Computed values

We ran the study of a defect (r²SCAN, against HSE06's band edges) on a substitutional molybdenum impurity at the silver site (MoAg) in Cu₃Ag₃P₂S₈ (space group P1, no. 1) and found that its ΔHf of the defect at EF = E_VBM + Eg/2 in its most favorable growth limit is 3.90 eV.
When GaHg₂CuSe₄ (space group I-42m, no. 121) is calculated with HSE06 hybrid DFT, the theoretical lowest direct bandgap is 0.51 eV, the bandgap calculated with spin–orbit coupling (SOC) is 0.41 eV, the theoretical density is 6.89 g/cc and the signed distance to the hull of all other phases (positive above) is 16 meV atom⁻¹.
We ran revTPSS on Ni₄Mn (space group Cmmm, no. 65) and found that its largest local moment is 3.19 Bohr magnetons, its μ0M is 1.26 T, its magnitude of the spin polarisation P at the Fermi energy is 13 % and its energy by which FM order is favored over the best competing order is 19 meV per magnetic atom. When Ni0.8Mn0.2 (alloy) is measured, the ordered moment is 0.98 μB (for Mn, 96 K, in 20 kOe field, neutron diffuse scattering) and the saturation moment per atom is 0.43 μB (96 K, at elevated temperature, not extrapolated to 0 K, magnetization).
When Ga₇Mg₆O₁₆ (space group I-43d, no. 220) is calculated with r2SCAN meta-GGA, the theoretical density is 3.70 g/cc, the signed distance to the hull of all other phases (positive above) is 235 meV atom⁻¹, the cohesive energy (E_coh) is 4.84 eV per atom and the total DOS at the Fermi energy is 0.05 per eV per atom.
When Sr₃AgMg₈P₈O₃₂ (space group P-1, no. 2) is calculated with PBE0, the theoretical energy gap is 3.33 eV.
When sulvanite-type VCu₃Te₄ (space group P-43m, no. 215) is calculated with r²SCAN+rVV10, the G is 22 GPa and the Young's modulus is 56 GPa.
We ran r2SCAN meta-GGA on Ga₉Ru₅Sm₂ (space group I4/mmm, no. 139) and found that its E_form is -0.56 eV per atom.
When a neutral sulfur vacancy defect (VS) in ordered MgTe₀.₈S₀.₂ (space group I-4, no. 82) is calculated with r²SCAN+rVV10, the vacancy-induced change in total magnetic moment is 0.00 Bohr magnetons.
When Ruddlesden-Popper ZrBa₂S₄ is calculated with r²SCAN+rVV10, the magnetic moment per atom is 0.00 μB/atom.
When the (11-1) facet of Ti₁₁O₁₄ (space group C2/m, no. 12) is calculated with r2SCAN meta-GGA, the E_surf is 1.22 J m⁻².
When Lu2WO6 (space group P2/c) is calculated with HSE06 hybrid DFT, the theoretical lowest direct bandgap is 4.81 eV, the theoretical density is 9.70 g/cc and the signed distance to the hull of all other phases (positive above) is -13 meV atom⁻¹.
We ran HSE06 hybrid DFT on SnZn₂S₄ (space group I-42m, no. 121) and found that its volume per atom is 23.0 Å³/atom.
We ran HSE06 hybrid DFT on InScS₃ (space group Cmc2₁, no. 36) and found that its theoretical lowest direct bandgap is 2.74 eV.
We ran r²SCAN+rVV10 on SrNb2O6 (space group Pm-3) and found that its volume per atom is 13.7 Å³/atom. As measured, SrNb2O6 (P21/c) has a volume of 13.18 Å³/atom (diffraction).
We ran r2SCAN meta-GGA on the (001) facet of TiAlLiO₄ (space group Imma, no. 74) and found that its E_surf is 1.29 J m⁻².
When a substitutional vanadium impurity at the arsenic site in realgar (As₄S₄) is calculated with the study of a defect (r²SCAN+rVV10, against HSE06's band edges), the ΔHf of the defect at EF = E_VBM + Eg/2 in its most favorable growth limit is 2.42 eV.
When Cu7Au (space group Fm-3m) is calculated with r2SCAN meta-GGA, the volume per atom is 12.3 Å³/atom.
When the (20-1) facet of TiGa₄O₈ (space group C2/m, no. 12) is calculated with the study of adsorption in HSE06 (starting from r²SCAN's structures), the energy of hydrogen adsorption with the Heyd–Scuseria–Ernzerhof (HSE06) functional is -0.17 eV.
We ran r2SCAN meta-GGA on NbTaC (space group P3m1, no. 156) and found that its theoretical density is 11.33 g/cc, its signed distance to the hull of all other phases (positive above) is 3 meV atom⁻¹, its cohesive energy (E_coh) is 7.98 eV per atom and its total DOS at the Fermi energy is 0.23 per eV per atom.
When TcTi₇Zn₈N₁₆ (space group P1, no. 1) is calculated with r2SCAN meta-GGA, the theoretical density is 5.10 g/cc, the signed distance to the hull of all other phases (positive above) is 45 meV atom⁻¹ and the cohesive energy (E_coh) is 4.88 eV per atom.
We ran r²SCAN+rVV10 on the (011) facet of NbSeOF₇ (space group Pnma, no. 62) and found that its E_surf is 0.20 J m⁻².
When ordered TiGe₀.₅Si₀.₅ (space group P2₁/m, no. 11) is calculated with r2SCAN meta-GGA, the theoretical energy gap is 0.00 eV.
When Nd4ZrN5 (space group I4) is calculated with r2SCAN meta-GGA, the E_form is -1.67 eV per atom.
When the (33-1) facet of Zn₃TeS₂ (space group Cc, no. 9) is calculated with r2SCAN meta-GGA, the E_surf is 0.42 J m⁻².
When scheelite-type CaSeO₄ is calculated with r2SCAN meta-GGA, the electron effective mass m* is 0.60 m_e.
We ran r2SCAN meta-GGA on SrSiN₂ (space group P2₁/c, no. 14) and found that its theoretical density is 4.33 g/cc, its signed distance to the hull of all other phases (positive above) is -89 meV atom⁻¹ and its cohesive energy (E_coh) is 5.39 eV per atom.
We ran r²SCAN+rVV10 on YSiTe3 (space group P-31m) and found that its magnetic moment per atom is 0.00 μB/atom.
When mu-Co₆Nb₇ is calculated with r2SCAN meta-GGA, the largest local moment is 1.16 Bohr magnetons, the μ0M is 0.00 T, the magnitude of the spin polarisation P at the Fermi energy is 0.00 % and the energy by which FM order is favored over the best competing order is -15 meV per magnetic atom.
When PdAgF₄ (space group C2/m, no. 12) is calculated with HSE06 hybrid DFT, the theoretical lowest direct bandgap is 1.53 eV.
We ran the study of adsorption in HSE06 (starting from r²SCAN's structures) on the (130) surface of Zr4GaN2 (space group Cmcm) and found that its energy of hydrogen adsorption with the Heyd–Scuseria–Ernzerhof (HSE06) functional is -1.54 eV.
When the (011) surface of SrCuScTe3 (space group Cmcm) is calculated with r²SCAN+rVV10, the semi-local DFT electron affinity (EA) is 4.49 eV and the ionization potential (semilocal DFT) is 4.85 eV.
When the (113) facet of CuCeRbTe₄ (space group P4/nmm, no. 129) is calculated with r²SCAN+rVV10, the E_vac − EF is 4.25 eV.